HSE06 hybrid DFT predicts that the (100) surface of CaCu2Al2 [I4/mmm] (4.1 Å film) (remark: doubtful) has a mean density of states in a window of roughly ±0.2 eV centred on EF of 0.460 states/eV per atom.
PET-OMAD-S (machine-learned potential) gives AuSn2 [C2/c] a volume of 23.1 Å³/atom. As measured, AuSn2 (Pbca) has a volume of 23.72 Å³/atom (diffraction).
MACE-MPA-0 (machine-learned potential) predicts that Nb4B2SnAs [P-6m2, #187] has a bulk elastic modulus of 191 GPa.
PET-OMat-S+D3(BJ) (machine-learned potential) gives Ge on the As site (site 1 of 3) in ordered Ga0.8Al0.2As [I-4m2, #119] (substitution level 1/15) a substitutional energy of 1.23 eV.
HSE06 hybrid DFT gives the SrCuBiS3(010) surface [P21/m, #11] (5.9 Å slab) a calculated lowest direct bandgap of 1.506 eV.
r2SCAN meta-GGA gives the (110) surface of CdPo [F-43m] (7.1 Å film) a surface energy γ of 0.23 J m⁻².
optB88-vdW predicts that the LuH2O2Cl(010) surface [P21/m, #11] (5.2 Å slab) (remark: doubtful: it includes the strain energy of another functional's geometry) has a surface energy γ of 0.80 J m⁻².
HSE06 hybrid DFT gives ZrTiO4 [Pmma] a volume of 11.6 Å³/atom.
r2SCAN meta-GGA gives SrMgZnCuSi2 [C2/m, #12] a calculated electronic band gap of 0.00 eV.
PBEsol+DMFT predicts that Mg2WMoO6 [R3] has a maximum dynamically screened moment of a d shell in the paramagnetic state of 2.294 μB and a largest instantaneous d-shell magnetic moment of 2.619 μB.
r2SCAN+SOC predicts that the Y6P5As(010) surface [C2/m, #12] (17.9 Å slab) has a mean density of states in a window of roughly ±0.2 eV centred on EF of 0.138 states/eV per atom.
optB86b-vdW predicts that a (11-20) slab of MgZnIn (≈9-Å-thick layer) has a work function Φ of 4.22 eV.
optB88-vdW gives the ScRhPtIn(100) surface [I-4m2, #119] (8.5 Å slab) a work function Φ of 4.21 eV.
optB88-vdW gives a neutral Pd vacancy defect (site 1 of 3) in La2Pd4Ge3Si [P-4m2, #115] (30 atoms per supercell) a mean density of states in a window of roughly ±0.4 eV centred on EF of 0.549 states/eV per atom.
PET-OMat-S (machine-learned potential) predicts that Cd on the Au site in HfAuIn [F-43m, #216] (substitution level 1/16) has a substitutional energy of 2.09 eV.
MACE-MPA-0 (machine-learned potential) gives the Cd4MnS4Se(100) surface [I-4, #82] (13.8 Å slab) a surface energy γ of 0.64 J m⁻².
LDA (VWN) gives a (10-10) slab of Y2Pt4InAl (≈8-Å-thick layer) a mean density of states in a window of roughly ±0.2 eV centred on EF of 0.484 states/eV per atom.
DFT (PBEsol) gives Sb on the Sn site in a sheet of ordered Sn0.5Ge0.5Se2 (x_Sb = 16.7%) a work function Φ of 5.42 eV.
HSE06 hybrid DFT predicts that the Ba2ThAg2Se5(010) surface [C2/m, #12] (6.5 Å slab) has an average distance from each atom to its closest neighbor of 2.733 Å, a z_max − z_min of the slab's atomic positions of 5.328 Å and a smallest interatomic separation of 2.520 Å.
GAM predicts that a neutral Ag-on-Sc antisite in ScPdAuAg [I-4m2, #119] (32 atoms per supercell) has a mean density of states in a window of roughly ±0.4 eV centred on EF of 0.453 states/eV per atom.
SevenNet-l3i5 (machine-learned potential) gives a neutral As vacancy (site 2 of 2) in Al5As3Se3 [Pm] (33-atom cell, from the pure elements) a ΔEf of 3.52 eV.
r2SCAN+D3(BJ)+SOC gives the ZrPdAg(11-20) surface [P63/mmc, #194] (9.4 Å slab) a mean density of states in a window of roughly ±0.2 eV centred on EF of 0.860 states/eV per atom.
DFT (PBEsol) gives the (10-10) surface of C14 TiCr2 [P63/mmc] (12.5 Å film) a mean density of states in a window of roughly ±0.2 eV centred on EF of 1.009 states/eV per atom.
mBEEF predicts that Pd5BiSe [P4/mmm, #123] has a mean density of states in a window of roughly ±0.4 eV centred on EF of 0.608 states/eV per atom.